Computed values

Li2BaCaP2 [C2/m, monoclinic]
functional: SevenNet-0 (machine-learned potential)
stiffness matrix element C44: 19.06 GPa
ν_VRH: 0.302
aggregate compressional wave velocity V_P: 4.989 km/s
transverse elastic wave velocity in the polycrystal: 2.656 km/s
Debye temperature Θ_D from the average sound velocity: 313.2 K

Mg2NbIn [P4/mmm, tetragonal], Cd_In center, 1 in every 8 substituted
functional: SG4
substitution energy E_sub: 0.3 eV

beta2-Na2ThF6(10-10), 5.2 Å thick
functional: HSE06
mean nearest-neighbor separation: 2.252 angstrom
slab thickness d between the centres of the outermost atoms: 3.600 angstrom
smallest interatomic separation: 2.170 angstrom

InGa4N5 [Cm, monoclinic]
functional: HSE06
calculated largest spacing between adjacent energy levels near the Fermi level: 2.239 eV
calculated energy separation between the highest filled and lowest empty states: 2.239 eV
experiment: InGa4N5 (alloy, P63mc): band gap = 2.66 eV (film, 45 nm, band-edge photoluminescence peak)

Mg5Zn(110) [P4/mmm, tetragonal], 8.9 Å thick
functional: PBEsol
E_surf: 0.8 J/m2

CrSCl [Pmmn], sheet, 2 layers
functional: HSE12
electron affinity (EA): 5.2 eV

ZrTa2 [P6_3/mmc, hexagonal], W_Ta center (6-fold site), 1 in every 24 substituted
functional: TM
density of states within about 0.4 eV of the Fermi energy: 1.440 states/eV per atom

TiNi2Si6 [P-3m1, trigonal]
functional: OFR2
density of states within about 0.4 eV of the Fermi energy: 0.375 states/eV per atom

CaMgSi2P4(100) [I-4, tetragonal], 6.3 Å thick
functional: TASK
electron affinity (EA): 5.5 eV

InAlS3 [C2/m, monoclinic]
functional: MACE-MPA-0+D3(BJ) (machine-learned potential)
wavenumber of the lowest-lying optical phonon at the Brillouin zone centre (negative if imaginary): 50.09 cm⁻¹

La2Cu4Ge3As [P4mm, tetragonal], Zn_Ge center (site 1 of 3), 1 in every 9 substituted
functional: SG4
remark: doubtful: it includes the strain energy of another functional's geometry
substitution energy E_sub: 0.9 eV

Pb5SSe2Te2 [C2/m, monoclinic], neutral v_Te center, 30-atom supercell
functional: r2SCAN
calculated largest spacing between adjacent energy levels near the Fermi level: 0.458 eV
calculated energy separation between the highest filled and lowest empty states: 0.255 eV

MgYPt2Si2(11-20) [P-3m1, trigonal], 8.4 Å thick
functional: PBEsol
calculated VBM–CBM gap: 0.0 eV

Li3Tl2Br5(010) [C2/m, monoclinic], 8.3 Å thick
functional: GAM
electron affinity (EA): 2.6 eV

Li3MgAl4 [P-4m2, tetragonal], Cd_Li center (14-fold site), 1 in every 12 substituted
functional: PBEsol
remark: doubtful: the cells may differ in a second way, such as a distortion that only some of them made, so their differences needn't come from the stated change
doped-site bond distance d_avg, averaged over the 14 nearest neighbours: 3.016 angstrom

AgSnBi [R-3m, rhombohedral]
functional: PBEsol
volume: 28 Å^3/atom

TiHfCN [Pmm2]
functional: HSEsol
density of states within about 0.4 eV of the Fermi energy: 0.208 states/eV per atom

L10 NbIr(101), 4.6 Å thick
functional: PBEsol
remark: doubtful: the cells may differ in a second way, such as a distortion that only some of them made, so their differences needn't come from the stated change
E_surf: 2.4 J/m2

MnCrF5 [C2/c, monoclinic], Al_Mn center, 1 in every 4 substituted
functional: r2SCAN+rVV10
remark: doubtful: it includes the strain energy of another functional's geometry
substitution energy E_sub: -1.4 eV

CaPt2GeSi [P4/nmm, tetragonal], neutral Pt_Si center, 30-atom supercell
functional: HSE06
density of states within about 0.4 eV of the Fermi energy: 0.376 states/eV per atom

BaCuAuP4 [Fdd2]
functional: PBEsol
volume: 21 Å^3/atom

RbNaHgF6 [P312, trigonal]
functional: PBEsol
formation energy from the elements: -1.8 eV atom⁻¹

Mg2GeSi2O8 [C2/m], neutral Ge-on-Si antisite, 26-atom cell, from the pure elements
functional: PET-OMat-S+D3(BJ) (machine-learned potential)
ΔE_f: 3.2 eV

Nb3S4 [P6_3/m, hexagonal], Te_S center (6-fold site), 1 in every 16 substituted
functional: AM05
density of states within about 0.4 eV of the Fermi energy: 0.462 states/eV per atom